Calculated properties

We ran PET-MAD-S 1.6+D3(BJ) (machine-learned potential) on NaTaO3 (R-3) (remark: without LO-TO splitting) and found that its highest zone-center phonon frequency is 772 cm⁻¹.

We ran MACE-MPA-0 (machine-learned potential) on LiZn3B (P6/mmm) (remark: without LO-TO splitting) and found that its highest zone-center phonon frequency is 442 cm⁻¹.

When Ba2HfNbO6 (P4/mmm) is calculated with MACE-MPA-0 (machine-learned potential) (remark: without LO-TO splitting), the highest zone-center phonon frequency is 627 cm⁻¹.

We ran Tersoff (force field) on ordered Ge0.75Si0.25 (P3m1) (-1.2% biaxial strain in the (0001) plane) (remark: without LO-TO splitting) and found that its highest zone-center phonon frequency is 444 cm⁻¹.

We ran MACE-MPA-0 (machine-learned potential) on AlIn5NAs5 (Pm) (remark: without LO-TO splitting) and found that its highest zone-center phonon frequency is 477 cm⁻¹.

We ran PET-OMat-S (machine-learned potential) on L12 MnZn3 (Pm-3m) (remark: not the ground state; without LO-TO splitting) and found that its highest zone-center phonon frequency is 253 cm⁻¹.

When 2H-tungsten(IV) selenide (+4.5% biaxial strain in the (0001) plane) is calculated with PBE+D3(BJ) (remark: without LO-TO splitting), the highest zone-center phonon frequency is 291 cm⁻¹. When unstrained WSe2 (P63/mmc) is measured, the highest zone-centre phonon is 310 cm⁻¹ (resonant Raman scattering).

When SnWO5 (Pmm2) is calculated with MACE-MPA-0 (machine-learned potential) (remark: without LO-TO splitting), the highest zone-center phonon frequency is 821 cm⁻¹.

We ran DFT (LDA) on B2 TiRu (Pm-3m) (+3% uniaxial strain along [001], other dimensions held) (remark: without LO-TO splitting) and found that its highest zone-center phonon frequency is 218 cm⁻¹.

We ran PET-OMat-S (machine-learned potential) on InAlN2 (P3m1) (at 6 GPa) (remark: without LO-TO splitting) and found that its highest zone-center phonon frequency is 731 cm⁻¹.

We ran DFT-PBE on an isolated sheet of HfSeTe (remark: without LO-TO splitting) and found that its highest zone-center phonon frequency is 203 cm⁻¹.

We ran SCC-DFTB+LJ (tight binding) on an isolated sheet of carbon (C) (+4.8% uniaxial strain in its plane, at right angles to a shortest lattice vector) (remark: without LO-TO splitting) and found that its highest zone-center phonon frequency is 1693 cm⁻¹.

When In3Ag5O4 (C2/m) is calculated with MACE-MPA-0 (machine-learned potential) (remark: without LO-TO splitting), the highest zone-center phonon frequency is 443 cm⁻¹.

When an isolated sheet of InSbS3 (on the lattice of InSbSe3) is calculated with DFT-PBEsol (remark: without LO-TO splitting), the highest zone-center phonon frequency is 260 cm⁻¹.

We ran SevenNet-l3i5 (machine-learned potential) on Al2O3 (R3m) (+1.5% biaxial strain in the (0001) plane) (remark: without LO-TO splitting) and found that its highest zone-center phonon frequency is 757 cm⁻¹. When unstrained Al2O3 (corundum, R-3c) is measured, the highest zone-centre phonon is 751 cm⁻¹ (ceramic, Raman backscattering).

When MoMg (Pm-3m) (on the lattice of TiMg) is calculated with DFT-PBEsol (remark: without LO-TO splitting), the highest zone-center phonon frequency is 270 cm⁻¹.

When CdPbSSe (R3m) (on the lattice of MgPbSSe) is calculated with DFT-PBEsol (remark: without LO-TO splitting), the highest zone-center phonon frequency is 217 cm⁻¹.

When dolomite CaMgC2O6 (R-3) is calculated with DFT-PBEsol (remark: without LO-TO splitting), the highest zone-center phonon frequency is 1442 cm⁻¹. In experiments on it, the highest zone-centre phonon is 1441 cm⁻¹ (295 K, Raman).

We ran DFT (LDA) on MgSnO2 (P4mm) (remark: without LO-TO splitting) and found that its highest zone-center phonon frequency is 608 cm⁻¹.

We ran SevenNet-l3i5 (machine-learned potential) on PbTiO2Se (P4/mmm) (remark: without LO-TO splitting) and found that its highest zone-center phonon frequency is 353 cm⁻¹.

When cadmium metastannate (CdSnO3) (R32) (-3% biaxial strain in the (0001) plane) is calculated with DFT-PBEsol (remark: without LO-TO splitting), the highest zone-center phonon frequency is 643 cm⁻¹.

When ordered Ga0.5Al0.5As0.5Sb0.5 (R3m) is calculated with DFT-PBE (remark: without LO-TO splitting), the highest zone-center phonon frequency is 312 cm⁻¹.

When an isolated sheet of BiSbS3 (+2.4% biaxial strain in its plane) is calculated with PET-OMat-S (machine-learned potential) (remark: without LO-TO splitting), the highest zone-center phonon frequency is 246 cm⁻¹.

When ZrO2 (I41/amd) (on the lattice of TiO2) is calculated with DFT-PBE (remark: without LO-TO splitting), the highest zone-center phonon frequency is 852 cm⁻¹. When unstrained ZrO2 (monoclinic, P21/c) is measured, the highest zone-centre phonon is 753 cm⁻¹ (powder, Raman spectroscopy).